formula & symmetry & system & functional & remark & result & experiment \\
\hline
Ta2ZrSi6 & C222, No. 21 & (010) in-plane biaxial strain of -1.6% & PBE & - & volume 14.9 Å³ per atom & - \\
Al2GaScN4 & Pm, No. 6 & (010) in-plane biaxial strain of +3% & PBEsol & without LO-TO splitting & top optical phonon 686 cm⁻¹ & - \\
NbTaP2 & R-3m, No. 166 & using the TaNbAs2 cell parameters & WC & - & density of states within about 0.2 eV of the Fermi level 0.883 states/eV per atom & - \\
La2ScAlO6 & I4/m & - & rSCAN & - & hole mass (harmonic mean over directions) 0.990 m_e & - \\
Ag3Na2Cl5 & C2/m, No. 12 & -3% biaxial strain in (100), no Poisson relaxation & SevenNet-l3i5 (machine-learned potential) & - & energy relative to the unstrained cell 10.34 meV/atom; mean in-plane stress, positive in tension -2.627 GPa & - \\
Pt & - & - & PBE & - & elastic constant C44 76.12 GPa; Poisson's ratio (Hill average) 0.384; longitudinal speed of sound in a polycrystal 4.029 km/s; transverse speed of sound in a polycrystal 1.749 km/s; elastic Debye temperature 235.2 K & C44 = 73.4 GPa (single crystal, 300 K, inelastic X-ray scattering), Poisson's ratio = 0.39 (fcc, 293 K), longitudinal speed of sound = 3.96 km/s (298 K), transverse speed of sound = 1730 m/s (293 K), Debye temperature = 225 K (fcc, 298 K) \\
Cr2Ti & P6_3/mmc, No. 194 & using the HfCr2 cell parameters & PBEsol & - & calculated band gap 0.00 eV & - \\
Al3GaO6 & R3, No. 146 & - & MACE-MPA-0 (machine-learned potential) & - & lowest optical phonon at the zone centre (negative if imaginary) 209.3 cm⁻¹ & - \\
MoWTe4 & - & nanosheet, biaxial in-plane strain ε = +2% & HSE06@PBE & - & calculated band gap 1.45 eV & - \\
W2CrB2 & Pnnm & - & PBE & - & energy of formation -0.37 eV per atom & - \\
GaAl5N6 & P4/mmm, No. 123 & - & r2SCAN & - & energy of formation -1.29 eV per atom & - \\
SnMnRb2O3 & Pnma, No. 62 & - & PBE+U & - & lattice constant a 14.34 Å; lattice constant b 6.381 Å; lattice constant c 7.488 Å & - \\
CoCu & P2/m & - & PBE & - & net moment 0.80 μB per atom & - \\
V2MnRu & P4/mmm & - & PBEsol & - & volume 12.2 Å³ per atom & - \\
AlInZn3O6 & R3m, No. 160 & uniaxial strain ∥ [11-20]: +1.5% & LAK & - & calculated smallest direct gap 1.909 eV & - \\
Ti2LaNaO6 & I-42m, No. 121 & under an applied pressure of 8 GPa & MACE-MPA-0 (machine-learned potential) & - & volume 11.3 Å³ per atom & - \\